r2SCAN+rVV10 run on ordered PdBr0.5Cl1.5 in P-1 finished: volume = 24 Å³ per atom
r2SCAN+rVV10 run on Tl2AuSbSe4 in I-42m finished: volume = 27 Å³ per atom
DFT (r2SCAN) run on Sr3CuO2F4 in P4/mmm finished: volume = 15 Å³ per atom
optB86b-vdW run on LiOH·H2O in C2/m finished: volume = 8 Å³ per atom; vs measured: volume = 7.59 Å³/atom (diffraction)
DFT (r2SCAN) run on ThNF in R-3m finished: volume = 16 Å³ per atom
DFT-PBE run on FeBr3 (iron bromide) in P1 finished: volume = 39 Å³ per atom
DFT-PBE run on ScIr3B4 (scandium iridium boride) in P63/m finished: volume = 11 Å³ per atom; vs measured: volume = 10.69 Å³/atom (diffraction)
r2SCAN+rVV10 run on TlBiS3 (thallium bismuth sulfide) in Pnma finished: volume = 25 Å³ per atom
DFT (r2SCAN) run on RbNb2WRe3Te6 in Pm finished: volume = 30 Å³ per atom
DFT-PBE run on InHfTaO6 in P21 finished: volume = 13 Å³ per atom
DFT (r2SCAN) run on KCr2Si2O8 in C2/m finished: volume = 10 Å³ per atom
DFT (r2SCAN) run on KNa5O3 (potassium sodium oxide) in P-3m1 finished: volume = 15 Å³ per atom
DFT (r2SCAN) run on Sr2ScPaO6 (strontium scandium protactinium oxide) in P21/c finished: volume = 15 Å³ per atom
r2SCAN+U run on Co3Al3Cr2O12 in R-3 finished: volume = 9 Å³ per atom
DFT (r2SCAN) run on NaAlThO4 (sodium aluminum thorium oxide) in I4mm finished: volume = 12 Å³ per atom
HSE06+D3 run on ZrO2 in P-3m1 finished: volume = 14 Å³ per atom; vs measured: ZrO2 (P21/c): volume = 11.74 Å³/atom (diffraction)
HSEsol run on LiBaInAs2 (lithium barium indium arsenide) in I-4m2 finished: volume = 24 Å³ per atom
r2SCAN+rVV10 run on KLi2(OH)3 in Ama2 finished: volume = 9 Å³ per atom
r2SCAN+rVV10 run on SrNi3Zn5 in Cmcm, no spin finished: volume = 16 Å³ per atom
r2SCAN+rVV10 run on Cs-K-Ca-Bi compound CsKCa2Bi2 in Pmn21 finished: volume = 39 Å³ per atom
DFT (r2SCAN) run on Li-Pd compound LiPd3 in Pm-3m finished: volume = 14 Å³ per atom
DFT (r2SCAN) run on SrNi5Sb3 (strontium nickel antimonide) in Cmcm finished: volume = 18 Å³ per atom
DFT (r2SCAN) run on EuAc3O4S2 in P3m1 finished: volume = 21 Å³ per atom
DFT (r2SCAN) run on Li7B4AsO12 in P2 finished: volume = 8 Å³ per atom
DFT-PBE run on BaSr2Au2As2 (barium strontium gold arsenide) in Immm finished: volume = 29 Å³ per atom
r2SCAN+rVV10 run on K2CuAs (potassium copper arsenide) in Cmcm finished: volume = 27 Å³ per atom
r2SCAN+U run on LiSrLaFeO6 in F-43m finished: volume = 11 Å³ per atom
DFT (r2SCAN) run on Mg2Al2O5 (magnesium aluminum oxide) in Pna21 finished: volume = 12 Å³ per atom
DFT-PBEsol run on MgIrB (magnesium iridium boride) in P6222 finished: volume = 13 Å³ per atom
DFT-PBE run on HoIr2Si2 in I4/mmm finished: volume = 16 Å³ per atom
DFT (r2SCAN) run on Sc2TiCrC4 (scandium titanium chromium carbide) in Immm finished: volume = 11 Å³ per atom
hybrid DFT (HSE06) run on NaPS2 in Cm finished: volume = 22 Å³ per atom